First-principles data

Calculations on MnSrBa<sub>2</sub>SO<sub>5</sub> (#107) with PBEsol yield a highest spin moment of any atom of 1.442 Bohr magnetons.

With PBEsol, we obtain for MnTlAsI<sub>6</sub>(11-20) (#149) (14.6 Å slab) a highest spin moment of any atom of 4.391 Bohr magnetons.

Calculations on a neutral F vacancy (V<sub>F</sub>) (site 1 of 2) in CoMgLi<sub>2</sub>F<sub>6</sub> (#146) (periodic cell with 40 atoms) with r2SCAN (remark: doubtful: the cell's symmetry or starting geometry may have kept it from a lower structure) yield a highest spin moment of any atom of 2.606 Bohr magnetons.

With LDA, we obtain for Cr<sub>3</sub>NaO<sub>8</sub> (#12) a highest spin moment of any atom of 2.670 Bohr magnetons.

With HSE06, we obtain for a neutral N vacancy (Vac<sub>N</sub>) (site 4 of 6) in VZr<sub>2</sub>Hf<sub>3</sub>N<sub>6</sub> (#99) (periodic cell with 48 atoms) (remark: not the ground state) a highest spin moment of any atom of 2.093 Bohr magnetons.

Calculations on Ru<sub>3</sub>Ba<sub>4</sub>LiO<sub>12</sub> (#229) with HSE06 (remark: not the ground state; doubtful: a missing or small moment may come from starting with too little spin, or none) yield a highest spin moment of any atom of 0.450 Bohr magnetons.

Calculations on NiC<sub>2</sub>N<sub>2</sub>S<sub>2</sub> (#12) with HSE06 yield a highest spin moment of any atom of 1.568 Bohr magnetons. Measurements on NiC2N2S2 (C2/m) find an ordered moment of 1.75 μB (for Ni, at 1.5 K, by neutron diffraction, on a powder).

Calculations on a neutral Ru vacancy in Sr2RuCoO6 (C2/m) (40-atom cell) with PBEsol (remark: doubtful: two programs disagree under PBEsol) yield a highest spin moment of any atom of 1.580 Bohr magnetons.

With r2SCAN, we obtain for MnTiO<sub>4</sub>(100) (#119) (7.4 Å slab) a highest spin moment of any atom of 2.817 Bohr magnetons.

With AM05+U, we obtain for Li at the Cd position (Li<sub>Cd</sub>) in CdFrCl<sub>3</sub> (#221) (1 in every 8 substituted) a highest spin moment of any atom of 0.036 Bohr magnetons.

Calculations on RuInI6 (C2) with HSE06+D3(BJ) yield a highest spin moment of any atom of 0.883 Bohr magnetons.

Calculations on VHf<sub>2</sub>NaF<sub>11</sub> (#12) with r2SCAN yield a highest spin moment of any atom of 2.426 Bohr magnetons.

Calculations on IrLi<sub>2</sub>Na<sub>2</sub>O<sub>4</sub>(001) (#12) (6.0 Å slab) with HISS yield a highest spin moment of any atom of 0.635 Bohr magnetons.

With HSE06, we obtain for VNiO<sub>4</sub> (#15) a highest spin moment of any atom of 0.938 Bohr magnetons.

Calculations on PuO2 (Fm-3m) with WC yield a highest spin moment of any atom of 3.947 Bohr magnetons.

Calculations on CrNa<sub>2</sub>KO<sub>4</sub>(100) (#121) (5.7 Å slab) with HSE06 yield a highest spin moment of any atom of 0.836 Bohr magnetons.